Q: What does PBE give for Ba₂LaRuO₆ (No. 12)?
A: The calculated smallest direct gap is 0.62 eV.

Q: What does HSE06 give for BaSnS₂ (No. 14)?
A: The calculated smallest direct gap is 2.54 eV.
In experiments on it, the band gap is 2.4 eV (monoclinic).

Q: What does r2SCAN+D4 give for tetragonal antiperovskite Li₂(OH)Cl?
A: The calculated smallest direct gap is 6.22 eV.

Task: estimate the r2SCANh result for LiTlO₂ (No. 141).
Answer: calculated smallest direct gap 2.48 eV and density ρ 8.56 g/cm³

Task: estimate the r2SCAN+rVV10 result for Eu3Si2Se6 (C2/m).
Answer: calculated smallest direct gap 0.12 eV

Q: What does HSE06 give for ordered Cs₀.₇₅Na₀.₂₅Au (No. 217)?
A: The calculated smallest direct gap is 1.94 eV.

Task: estimate the HSE06 result for CsNaNiP2 (Cmcm).
Answer: calculated smallest direct gap 1.95 eV

Q: What does HSE06 give for Tl4PbTe3 (I4/mcm)?
A: The calculated smallest direct gap is 0.37 eV.
Experimentally, it has a band gap of 0.19 eV (tetragonal, single crystal, ellipsometry / UV-vis diffuse reflectance).

Q: What does optB88-vdW give for MoSCl (P-1)?
A: The calculated smallest direct gap is 0.94 eV.

Q: What does HSE06 give for TlCaI₃ (No. 62)?
A: The calculated smallest direct gap is 3.88 eV.

Q: What does HSE06 give for Ba2YbCl6 (P-3m1)?
A: The calculated smallest direct gap is 3.52 eV.

Q: What does HSE06 give for Na₂B₄O₆(C₂O₄) (No. 1)?
A: The calculated smallest direct gap is 5.03 eV.

Task: estimate the HSE06 result for Rb₂PbF₆ (No. 164).
Answer: calculated smallest direct gap 5.68 eV

Task: estimate the HSE06 result for ilmenite-type KSbO₃.
Answer: calculated smallest direct gap 4.84 eV

Task: estimate the HSE06 result for KAgTe (No. 194).
Answer: calculated smallest direct gap 1.42 eV

Q: What does HSE06 give for KHBPO5 (Cc)?
A: The calculated smallest direct gap is 7.90 eV.